First-principles data

[PET-OMat-S (machine-learned potential)] cubic PtNiSi [F-43m]: volume = 14.7 Å³ per atom
[DFT (PBE)] orthorhombic In4Te3S [Cmmm], -0.8% (001) biaxial strain: lattice constant a = 7.058 Å, lattice constant b = 12.02 Å, lattice constant c = 12.04 Å, density = 5.687 g/cm³, mean distance to the nearest neighbour = 2.938 Å, shortest distance from In to its first shell of neighbours = 2.527 Å
[PBE+D3(BJ)] rhombohedral Ca2Hg3Si [R-3m]: volume = 23.2 Å³ per atom
[DFT (PBEsol)] monoclinic Zn2SSe [Cm]: volume = 20.8 Å³ per atom
[DFT (PBEsol)] rhombohedral Ag2AlBZrO6 [R3m]: formation energy = -1.95 eV per atom
[DFT-LDA] monoclinic Ge4SSe2Te [Cm] (remark: doubtful: it includes the strain energy of another functional's geometry): formation energy = -0.18 eV per atom
[r2SCAN meta-GGA] monoclinic AgIn [Pm], (001) biaxial strain, ε∥ = +1.6%, ε⊥ = 0: density of states within about 0.2 eV of the Fermi level = 0.299 states/eV per atom, energy relative to the unstrained cell = 4.673 meV/atom, mean in-plane stress, positive in tension = 2.114 GPa
[DFT-LDA] monoclinic Sc3B5As8 [Pm] (remark: doubtful: it includes the strain energy of another functional's geometry): formation energy = -0.23 eV per atom
[DFT (PBEsol)] wurtzite GaP [P63mc] (remark: without LO-TO splitting): highest zone-center phonon = 366 cm⁻¹; vs expt.: GaP (zinc blende, F-43m): highest zone-centre phonon = 367 cm⁻¹ (Raman spectroscopy)
[DFT (PBEsol)] Zr2VWS8, 2D sheet (remark: not the ground state): calculated band gap = 0.00 eV
[MACE-MPA-0+D3(BJ) (machine-learned potential)] hexagonal K3Cl2I [P-6m2]: lowest optical phonon at the zone centre (negative if imaginary) = 55.23 cm⁻¹
[PET-OMat-S (machine-learned potential)] TiSiC2 [R3m], -1% uniaxial strain along [0001] (remark: without LO-TO splitting): highest zone-center phonon = 742 cm⁻¹